Simulation summary

formula  space group  system  method  remark  result  experimental value
4H-SiC  P63mc  +1.5% biaxial strain in the (10-10) plane  PET-OMAD-S (machine-learned potential)  -  energy relative to the unstrained cell 7.349 meV/atom; mean in-plane stress, positive in tension 7.440 GPa  -
MoNiCu₂  No. 99  -  DFT-LDA  -  volume 12 Å³/atom  -
rutile TaO2  P42/mnm  -  GGA-PBEsol  without LO-TO splitting  top optical phonon 675 cm-1  -
Cu₂PtAl₃  No. 65  -  GGA-PBEsol  -  density of states within about 0.2 eV of the Fermi level 0.267 states/eV per atom; shear modulus (Hill average) 52.04 GPa; Young's modulus (Hill average) 140.0 GPa; Poisson's ratio (Hill average) 0.345; longitudinal speed of sound in a polycrystal 5.162 km/s; transverse speed of sound in a polycrystal 2.510 km/s  -
Fe₅Ga  No. 12  +0.8% uniaxial strain along [010]  r2SCAN meta-GGA  -  volume 12 Å³/atom  -
Cs₃VO₂S₂  No. 44  -  GGA-PBEsol  -  volume 32 Å³/atom  -
B₅N₂Sb₂As  No. 8  -  HSE06 hybrid DFT  -  theoretical band gap 0.0 eV  -
ordered PbS₀.₇₅Te₀.₂₅  No. 12  -  HSE06 hybrid DFT  -  volume 28 Å³/atom  -
SrP  C2/m  -  r2SCAN meta-GGA  -  volume 31 Å³/atom  SrP (P-62m): volume = 28.14 Å³/atom (diffraction)
GeSi₁₀C  No. 156  -  GGA-PBEsol  -  lowest optical phonon at the zone centre (negative if imaginary) 64.14 cm⁻¹  -
MgZnZr₂Rh₂  No. 74  -  DFT-LDA  -  volume 16 Å³/atom  -
BaSr₂Zn  No. 139  -  HSE06 hybrid DFT  -  volume 45 Å³/atom  -
TiRh₂Cu  No. 123  -  vdW-DF3-opt1  -  volume 13 Å³/atom  -
TiAg₂  No. 191  -  EAM (force field)  without LO-TO splitting  top optical phonon 178 cm-1  -
hexagonal WSi2  P6222  +1% biaxial strain in the (10-10) plane  PET-MAD-S 1.6+D3(BJ) (machine-learned potential)  without LO-TO splitting  top optical phonon 428 cm-1  WSi2 (I4/mmm): highest zone-centre phonon = 450 cm⁻¹ (film, Raman scattering)
Ti₂RhCuAl₂  No. 187  -  MACE-MPA-0 (machine-learned potential)  -  energy of formation -0.5 eV/atom  -